Calculated properties

With PET-OMAD-S (machine-learned potential), we obtain for CrB-type ZrSi (+2.25% axial strain along [100] at fixed cross-section) an energy relative to the unstrained cell of 5.348 meV/atom and a uniaxial stress, positive in tension of 4.379 GPa.

With HSE06, we obtain for Al₂Na₂As₃ (No. 14) a calculated band gap of 1.85 eV.

Calculations on Cu₇Ni₃ (No. 12) (ε_biax = +2% in the (010) plane) with r2SCAN yield a volume of 11.2 Å³ per atom.

Calculations on Pt₄Ti₂HfSb₄ (No. 39) with PET-OMat-S (machine-learned potential) yield a transverse speed of sound in a polycrystal of 2.168 km/s and an elastic Debye temperature of 256.8 K.

With PET-OMAD-S+D3(BJ) (machine-learned potential), we obtain for Hf₄Se₅S₃ (No. 6) (Pm chemical order, 33% hetero-pairs) a volume of 21.9 Å³ per atom.

With PBEsol, we obtain for AlFe₅ (No. 12) (ferromagnetically ordered) a formation energy of -0.12 eV per atom.

With RPA@r²SCAN, we obtain for Y₂MgSiO₆ (No. 148) a formation energy of -3.48 eV per atom.

Calculations on C₃₁H₁₉N₃ (No. 9) (ε_biax = -0.5% in the (001) plane) with rVV10 yield a volume of 9.9 Å³ per atom. In the lab, unstrained C31H19N3 (Cc) shows a volume of 10.31 Å³/atom (102 K, diffraction).

With HSE06, we obtain for Li₂GeF₆ (No. 150) a calculated band gap of 9.09 eV.

Calculations on PtTiGe (No. 129) (ε_biax = +2.25% in the (001) plane) with LDA yield a calculated band gap of 0.00 eV.

With PBEsol, we obtain for Ge₄SSe₃ (No. 123) a bulk modulus of 68 GPa.

Calculations on Al₆CuIr₃ (No. 156) (ε_biax = +1% in the (0001) plane) with r2SCAN yield a strain normal to the (0001) plane of -0.658 %.

Calculations on V6MnCo (Cmmm) (Cmmm order) with HSE06 yield a density of states within about 0.4 eV of the Fermi level of 0.662 states/eV per atom.

With N12-SX, we obtain for C₄₀H₆₀N₂O₆ (No. 2) (P = 1 GPa) a calculated band gap of 1.72 eV. When C40H60N2O6 (P-1) is measured, the optical gap is 1.91 eV (film, optical absorption).

Calculations on Cu₄Ni₃Rh (No. 139) (P = 15 GPa) with r2SCAN yield a density of states within about 0.2 eV of the Fermi level of 1.111 states/eV per atom, a spin polarisation near the Fermi level of -64.71 % and a largest spin moment on one atom of 0.549 μB.

With PET-MAD-S 1.6 (machine-learned potential), we obtain for ZnCd₂Mg₃S₆ (No. 115) a volume of 23.0 Å³ per atom.

With PET-OMat-S (machine-learned potential), we obtain for HfSe (P63/mmc) a shear modulus (Hill average) of 92.37 GPa, a Young's modulus (Hill average) of 224.5 GPa, an elastic constant C11 of 221.9 GPa, an elastic constant C12 of 81.25 GPa, an elastic constant C13 of 80.94 GPa and an elastic constant C33 of 256.1 GPa.

With PBEsol, we obtain for Au₂Nb₃ (No. 139) (ε_biax = -0.5% in the (001) plane) a density of states within about 0.2 eV of the Fermi level of 0.681 states/eV per atom, an energy relative to the unstrained cell of 0.864 meV/atom and a mean in-plane stress, positive in tension of -1.486 GPa.

Calculations on In₃Cu₂Y₃ (No. 189) with HSE06 yield a density of states within about 0.2 eV of the Fermi level of 0.481 states/eV per atom.

Calculations on ZrSnS2Se2 (Cm) with rev-vdW-DF2 (remark: doubtful: it includes the strain energy of another functional's geometry) yield a formation energy of -0.92 eV per atom.

With r2SCAN, we obtain for CuCoCa₂O₄ (No. 71) (Immm chemical order, 50% hetero-pairs) (remark: doubtful) an energy relative to the Cmmm order of 4.870 meV/atom.

With OFR2, we obtain for BaSrSc4O8 (F-43m) a volume of 14.5 Å³ per atom.

With HSE06+D3, we obtain for Ga2Te5 (Cmc21) (+1.6% uniaxial strain along [100]) a volume of 32.9 Å³ per atom.

With r²SCAN+rVV10, we obtain for α-MoO3 (Pnma) (-0.8% biaxial strain in the (100) plane) an energy relative to the unstrained cell of 1.278 meV/atom and a mean in-plane stress, positive in tension of -2.072 GPa.

With rVV10, we obtain for C₂H₆Cd (No. 14) (P = 4 GPa) a lowest optical phonon at the zone centre (negative if imaginary) of 38.15 cm⁻¹.

Calculations on Y4PdAu2Zn (R-3m) (-2% uniaxial strain along [11-20]) with HSE06 yield a calculated band gap of 0.00 eV.

With CHGNet 0.3.0 (machine-learned potential), we obtain for Pt₃Nb (No. 139) (ε_biax = -1.2% in the (001) plane) an energy relative to the unstrained cell of 0.993 meV/atom and a mean in-plane stress, positive in tension of -0.884 GPa.

Calculations on ZnRh₇ (No. 225) with HSE06 yield a volume of 13.5 Å³ per atom.

Calculations on SnBa₂OS₃ (No. 71) with SevenNet-0+D3(BJ) (machine-learned potential) yield a bulk modulus of 54 GPa.

Calculations on TaPt6Ge (P4/mmm) with PBEsol yield a volume of 15.3 Å³ per atom.

Calculations on Y₂SrH₈ (No. 123) with vdW-DF-C09 (remark: without LO-TO splitting) yield a highest zone-center phonon frequency of 1330 cm⁻¹.

Calculations on CrRbSe₂ (No. 166) (parallel spins) with HSEsol yield a largest spin moment on one atom of 3.189 μB.